- Bi2O2Se (I4/mmm), on the r2SCAN+D4 structure: r2SCAN meta-GGA electronic permittivity 10.9 [experiment: electronic permittivity 13.3 (single crystal, in the basal plane, infrared reflectivity fit)]